{"compound": "MnFe₂Ni₃", "space_group": "C2/m", "method": "MEAM (force field)", "bulk elastic modulus [GPa]": 172}
{"compound": "PdCoB", "space_group": "Fmmm", "method": "PET-OMat-S (machine-learned potential)", "mean atomic volume [Å3/atom]": 10.5}
{"compound": "GeSiO₄", "space_group": "C2/m", "system": "under an applied pressure of 1.5 GPa", "method": "PBEsol", "largest O–ligand distance in the first coordination shell [Å]": 1.923, "ΔV/V0 [%]": -0.579}
{"compound": "ZrRuN2", "space_group": "R-3m", "system": "-2% biaxial strain in the (0001) plane", "method": "PET-OMAD-S+D3(BJ) (machine-learned potential)", "mean atomic volume [Å3/atom]": 9.9}
{"compound": "FePtNi₂", "space_group": "Pmmm", "system": "under biaxial strain of +0.8% in the (001) plane", "method": "PBEsol", "a [Å]": 2.621, "unit-cell edge length b [Å]": 3.545, "lattice parameter c [Å]": 5.179, "density ρ [g/cm3]": 12.71, "nearest-neighbor distance averaged over all atoms [Å]": 2.497, "shortest Ni–X distance (X in the first shell) [Å]": 2.440}
{"compound": "InGaSbAs", "space_group": "R3m", "method": "PET-OMat-S (machine-learned potential)", "remark": "without LO-TO splitting", "highest-frequency Γ mode without LO–TO splitting [cm⁻¹]": 229}
{"compound": "InGe", "space_group": "I-4m2", "method": "PBEsol", "ΔEf [eV per atom]": 0.16}
{"compound": "NbTi₃Si₄", "space_group": "Pmmm", "method": "r²SCAN", "mean atomic volume [Å3/atom]": 14.8}
{"compound": "MnTiO3", "space_group": "R3c", "method": "TPSS", "maximum spin magnetic moment on a single atom [μ_B]": 4.009, "experiment": "ordered moment 3.9 μB (for Mn, at 2 K, by neutron diffraction)"}
{"compound": "In₃PAs₂", "space_group": "Pmm2", "system": "under biaxial strain of +2% in the (001) plane", "method": "r²SCAN", "calculated energy band gap [eV]": 0.16, "experiment": "unstrained In3PAs2 (alloy, F-43m): band gap 0.7 eV (0 K, transmission edge and photoluminescence)"}
{"compound": "WMoSe₃Te", "system": "sheet, uniaxial strain of +1.5% parallel to the shortest primitive vector", "method": "PBEsol", "transverse in-plane strain ε_trans [%]": -0.289}
{"compound": "AuIn₃", "space_group": "C2/m", "method": "PBEsol", "ΔEf [eV per atom]": -0.09}
{"compound": "NiPSe3", "space_group": "R3", "system": "-1.5% biaxial strain in the (0001) plane", "method": "rev-vdW-DF2", "remark": "doubtful: the gap is so narrow that the bands may be inverted", "effective mass of electrons [m₀]": 0.54}
{"compound": "Cu₂ScGaO₄", "space_group": "P3̄m1", "method": "B3PW91", "calculated energy band gap [eV]": 2.46}
{"compound": "WSSe", "space_group": "P3̄m1", "method": "LDA", "calculated energy band gap [eV]": 0.67, "experiment": "WSSe (P3m1): optical gap 1.89 eV (film, 1 layer, 4 K, reflectance contrast and photoluminescence)"}
{"compound": "MnAlO₃", "space_group": "P1̄", "method": "PBE", "maximum spin magnetic moment on a single atom [μ_B]": 3.065}